According to r²SCAN+D3(BJ), a sheet of ZnCl2 (space group P42/nmc) (5 layers) has an ionization energy of 8.03 eV.

At the HSEsol level, the (110) surface of AlSb (space group F-43m) (8.7 Å film) shows an ionization energy of 5.36 eV. Experiment gives it an ionisation energy of 5.22 eV (single crystal, (110) face, 2e+17 carriers per cm³, 300 K, p-type, photoemission threshold).

According to vdW-DF-cx, a sheet of zirconium(IV) molybdate (ZrMo$_2$O$_8$) (space group P-3m1) (thickness of 2 layers) has an ionization energy of 8.88 eV.

According to HSE06@PBE, the (11-20) surface of w-BN (space group P63mc) (7.6 Å film) has an ionization energy of 7.53 eV.

According to DFT-PBE, the (11-20) surface plane of sodium bismuth disulfide (NaBiS$_2$) (space group R-3m) (slab thickness = 12.2 Å) has an ionization energy of 4.88 eV.

At the PBE+D3(BJ) level, a sheet of ordered In$_{0.5}$Ga$_{0.5}$Se (space group Cm) (1L) (remark: doubtful) shows an ionization energy of 5.88 eV.

According to DFT-PBE, the (110) surface of zinc-blende BP (space group F-43m) (11.3 Å film) has an ionization energy of 5.55 eV.

At the DFT-r2SCAN level, Sn substituting for Ga in a sheet of GaTeCl (on 1 of 12 sublattice sites) shows an ionization energy of 5.72 eV.

According to optB88-vdW, a sheet of ordered WS$_{1.5}$Te$_{0.5}$ (space group Pmn2$_1$) (thickness of 2 layers) (remark: doubtful) has an ionization energy of 5.99 eV.

At the DFT-PBEsol level, the ordered Cd$_{0.5}$Zn$_{0.5}$O(11-20) surface (space group P3m1) (slab thickness = 8.4 Å) shows an ionization energy of 5.78 eV.

At the DFT-PBEsol level, the (100) surface plane of silicon(IV) oxide (SiO$_2$) (space group P2$_1$) (slab thickness = 8.7 Å) shows an ionization energy of 8.28 eV. Experimentally, SiO2 (amorphous) has an ionisation energy of 9.4 eV.

At the HSEsol level, the ordered GaP$_{0.4}$As$_{0.6}$(11-20) surface (space group R3m) (slab thickness = 7.9 Å) shows an ionization energy of 5.55 eV.

At the DFT-PBE level, the (100) surface of KLaHf2O6 (space group I-42m) (11.4 Å film) shows an ionization energy of 5.68 eV.

At the DFT (LDA) level, a sheet of ordered GaTe$_{0.5}$Se$_{0.5}$ (space group Cm) (thickness of 2 layers) (remark: doubtful) shows an ionization energy of 4.65 eV.

At the WC level, the ordered Sc$_{0.8}$In$_{0.2}$N(110) surface (space group I4/mmm) (slab thickness = 4.5 Å) shows an ionization energy of 3.54 eV.

According to PBEsol+D3(BJ), a sheet of indium(II) telluride (InTe) (space group R3m) (thickness of 2 layers) (remark: doubtful) has an ionization energy of 4.85 eV.

According to DFT-PBE, the Mg$_6$SiGe$_2$(001) surface (space group Immm) (slab thickness = 20.2 Å) has an ionization energy of 3.65 eV.

At the DFT-PBEsol level, the GaAlNAs(11-20) surface (space group P3m1) (slab thickness = 5.4 Å) shows an ionization energy of 5.10 eV.

According to DFT (LDA), the (11-20) surface of In2PSb (space group P3m1) (8.7 Å film) has an ionization energy of 5.14 eV.

According to HSE06@PBE, a sheet of beta-zirconium(II) iodide (thickness of 2 layers) (remark: doubtful: the result may have an error that comes from the set-up or the analysis) has an ionization energy of 4.09 eV.

According to rev-vdW-DF2, a sheet of GeBi$_2$Te$_4$ (space group R-3m) (thickness of 2 layers) has an ionization energy of 5.10 eV.

According to DFT-PBE, an orthorhombic Cd3SSeTe(0 1 0) slab (space group No. 44) (4.4 Å film) has an ionization energy of 5.40 eV.

According to HSE06@PBE, a (11-20) film of bismuth antimonide (BiSb) (≈9 Å thick, Sb → As substitution at the outermost Sb sites) (remark: doubtful: the step to a band edge, which was taken from another method's bands, may not hold here) has an ionization energy of 4.73 eV.

According to PW91, the (001) surface plane of rutile (titanium(IV) oxide) (slab thickness = 7.4 Å) has an ionization energy of 5.52 eV. In experiments on it, the ionisation energy is 7.36 eV (single crystal, (001) face, photoelectron spectroscopy).